Calculated properties

We ran MACE-MPA-0 (machine-learned potential) on Y_Ba in tetragonal perovskite TiBaO₃ (sublattice concentration 1/8) and found that its ΔE_sub is -1.08 eV.
We ran mTASK on Ga_Si (next to 1 Ge and 3 Si) in SiGe [P2₁/m] (sublattice concentration 1/16) and found that its theoretical largest spacing between adjacent energy levels near the Fermi level is 1.245 eV and its theoretical HOMO-LUMO energy gap ΔE_HL is 0.000 eV. Experimentally, Si0.5Ge0.5 (alloy, amorphous) has an optical gap of 1.45 eV (film, hydrogenated a-Si,Ge:H, about 50 at.% Ge, glow discharge, Tauc plot).
When neutral Va_Mn in MnRaN₃ [Cmcm] (relative to the pure elements, supercell of 30 atoms) is calculated with PBEsol, the formation enthalpy is 2.90 eV.
When a (0001)-oriented surface of Sc₃YMg₃ [P6₃/m] (slab thickness = 13.1 Å) is calculated with HSE06, the theoretical electronic band gap is 0.00 eV.
We ran r²SCAN+SOC on the (100) surface of AgCu [P4/nmm] (4.3 Å film) and found that its theoretical electronic band gap is 0.00 eV.
We ran r2SCAN on Sb_Se (site 2 of 2) in Cu₂LuLaO₂Se₂ [P4mm] (sublattice concentration 1/8) and found that its a is 3.944 Å, its unit-cell parameter c is 8.891 Å, its doped-site bond distance d_avg, averaged over the 4 nearest neighbours is 2.558 Å and its change in cell volume per atom is 1.899 %.
When Mg_Au in HgAuKS₂ [P1̄] (sublattice concentration 1/6) is calculated with PBEsol, the doped-site bond distance d_avg, averaged over the 2 nearest neighbours is 2.428 Å and the change in cell volume per atom is 3.011 %.
When In2GaAlP4 [Pm] is calculated with HSE06, the theoretical largest spacing between adjacent energy levels near the Fermi level is 2.075 eV and the theoretical HOMO-LUMO energy gap ΔE_HL is 2.075 eV. Measurements on Al0.25Ga0.25In0.5P (alloy, F-43m) find a band gap of 2.25 eV (disordered alloy, at direct-indirect crossover composition).
When Mg₅SrSeS₅ [P1] is calculated with r2SCAN, the m_e* is 0.45 m₀.
When Rh₃Ir₇ [P1̄] is calculated with EV93, the electronic density of states near the Fermi level (within about 0.4 eV) is 1.098 states/eV per atom.
We ran LDA on a (010)-oriented surface of Bi₂AuPtBa [P2₁/m] (slab thickness = 9.8 Å) (remark: doubtful: it includes the strain energy of another functional's geometry) and found that its specific surface energy is 0.85 J/m2.
We ran OFR2 on a (010)-oriented surface of CoPTe [P2₁/c] (slab thickness = 11.5 Å) (remark: doubtful: it includes the strain energy of another functional's geometry) and found that its specific surface energy is 1.17 J/m2.
When Ni_Ir in IrMnHf₂ [P4/mmm] (sublattice concentration 1/8) is calculated with HSE06 (remark: doubtful: it includes the strain energy of another functional's geometry), the ΔE_sub is 1.56 eV.
We ran r2SCAN on Ho2SbO2 [I4/mmm] and found that its volume per atom is 19.8 A^3/atom.
We ran r2SCAN on Hf_Ti in Au₃Ni₂Ti₃ [P6̄2m] (sublattice concentration 1/9) and found that its ΔE_sub is -0.31 eV.
When Ir₆Sc₂B [Fm3̄m] is calculated with r²SCAN+SOC, the electronic density of states near the Fermi level (within about 0.2 eV) is 0.467 states/eV per atom.
We ran vdW-DF3-opt1 on the (001) surface of Ca4IrCu [C2/c] (5.3 Å film) and found that its theoretical electronic band gap is 0.00 eV.
When neutral Va_H in kieserite-type H₂MnSeO₅ (36 atoms per supercell) is calculated with DD-RSH-CAM (remark: not the ground state; doubtful), the theoretical largest spacing between adjacent energy levels near the Fermi level is 3.192 eV.
We ran HSE06 on a (110) film of YPtPdIn (about 12 Å thick) and found that its electronic density of states near the Fermi level (within about 0.2 eV) is 0.442 states/eV per atom.
When neutral Va_Pt (site 2 of 5) in PdPt₁₄Mn [P4/mmm] (32 atoms per supercell) is calculated with PBEsol, the electronic density of states near the Fermi level (within about 0.4 eV) is 1.268 states/eV per atom, the spin polarization near the Fermi level is 6.81 % and the maximum local spin moment is 3.884 μ_B.
We ran r2SCAN on a (101̄1)-oriented surface of Ni₂PtCo₂ [R3̄m] (slab thickness = 4.4 Å) and found that its specific surface energy is 2.17 J/m2.
When a (112̄0)-oriented surface of InScS₂ [P6₃/mmc] (slab thickness = 9.2 Å) is calculated with r²SCAN+SOC (remark: doubtful: it includes the strain energy of another functional's geometry), the specific surface energy is 0.63 J/m2.
We ran PBEsol on a neutral Mn vacancy (4-fold site) in YMn7O12 [Im-3] (40-atom cell, from the pure elements) (remark: not the ground state) and found that its formation enthalpy is 1.63 eV.
We ran PBEsol on a (010)-oriented surface of HgCd₃Se₄ [Pmc2₁] (slab thickness = 14.9 Å) and found that its VBM depth below vacuum is 5.60 eV.
We ran LDA on a (010)-oriented surface of Sc₂Ge₂Se₅ [Cm] (slab thickness = 10.9 Å) and found that its VBM depth below vacuum is 5.30 eV.
When the (110) surface of TiMnRuSn [F-43m] (6.5 Å film) is calculated with MACE-MPA-0 (machine-learned potential), the specific surface energy is 1.65 J/m2.
We ran HSE06 on a (112̄0)-oriented surface of NbHf₂TiC₄ [R3m] (slab thickness = 4.8 Å) and found that its theoretical electronic band gap is 0.00 eV.
When neutral Va_Ca in Al₃Pt₄MgCa₂ [P4̄m2] (40 atoms per supercell) is calculated with BEEF-vdW, the electronic density of states near the Fermi level (within about 0.4 eV) is 0.399 states/eV per atom.
When zinc-blende HgSe [F-43m] is calculated with PET-OMat-S (machine-learned potential), the volume per atom is 30.8 A^3/atom. When HgSe (F-43m) is measured, the volume is 27.98 Å³/atom (diffraction).
When P_Se (site 2 of 2) in MoNb₂Se₂Te₄ [P3m1] (12.5% P doping) is calculated with r²SCAN+rVV10 (remark: doubtful: the cells may differ in a second way, such as a distortion that only some of them made, so their differences needn't come from the stated change), the electronic density of states near the Fermi level (within about 0.4 eV) is 0.587 states/eV per atom.
We ran r2SCAN on Co substituting for Ni in Ti3Ni2Si4 [C2/m] (1 in 8) and found that its ΔE_sub is 0.34 eV.
When a (001)-oriented slab of ZrLu₂O₅ (slab thickness of about 11 Å, indexed in the ordered cell, Lu atoms nearest the surface replaced with Sc) is calculated with HSE06, the VBM depth below vacuum is 6.24 eV.